Calculated properties

Compound  Space group  System  Functional  Remark  net magnetization [μB/atom]  measured
CoPt3 intermetallic  Pm-3m  +1% [001] uniaxial strain, lateral dimensions fixed  LDA+SOC  -  0.6  unstrained Co0.25Pt0.75 (Pm-3m): saturation moment per atom = 0.61 μB
VFeCo6 intermetallic  P-6m2  -  WC  doubtful  1.0  -
TiFePb2O6  Fm-3m  -  LAK  -  0.4  -
rutile VO2  P4_2/mnm  +3% [110] uniaxial strain  BEEF-vdW  -  0.3  -
HfMn2Zn3 intermetallic  P4/mmm  -  HLE17  -  0.0  -
SrCuO2  Cmcm  +1% uniaxial strain along [010]  HISS  -  0.2  -
Ba3Fe2CuO8  Pmmm  on the lattice of Sr3Fe2CuO8  HSE06  -  0.6  -
yttrium manganese copper arsenide YMnCuAs2  I-4m2  at the lattice parameters of YMnCuP2  MS1  -  0.4  -
IrCo3  Imm2  -0.8% biaxial strain in the (001) plane  PBEsol  -  1.2  -
chromium gold selenide Cr2AuSe4  Fd-3m  -  PBEsol  -  0.8  -
CoFe3Ni4  P4/mmm  +3% shear strain between [100] and [001]  PBEsol  -  1.5  -
CuFe5Se8  F-43m  -  MVS  doubtful: the run may have ended in a false, metastable or unconverged electronic or spin state  0.9  -
PbFeC2O6  R-3m  -  B1WC  -  0.4  -
FeCoPt5 intermetallic  R3m  -  optPBE-vdW  -  0.9  -
nickel germanide Ni7Ge  P-6m2  +2.4% biaxial strain parallel to (0001)  rVV10  -  0.3  -
Mn3Cu intermetallic  Pmmn  -1.5% [001] uniaxial strain  PBEsol  doubtful  0.2  -
ordered Ba0.5Sr0.5Co2O4  P-3  -1.5% [0001] uniaxial strain  r²SCAN  -  0.0  -
EuMg2Au2 intermetallic  I4/mmm  -  r²SCAN  -  1.5  -
sodium chromium sulfide NaCrS2  P-3m1  at the lattice parameters of NaRhS2  WC  -  0.8  -
sodium scandium manganese oxide Na2ScMnO4  P2/m  -  PBEsol  -  0.5  -
Ag2MnGeS4  I-4  up-up-down spin configuration  rVV10  -  0.2  -
MnIrPt6 intermetallic  I4/mmm  -1.2% biaxial strain parallel to (001)  r2SCAN+rVV10  -  0.0  -
Co3Pd5 intermetallic  Pmm2  -  PBEsol  -  0.9  -
titanium vanadium fluoride TiVF6  I4/mmm  at the lattice parameters of ZrVF6  r²SCAN  -  0.0  -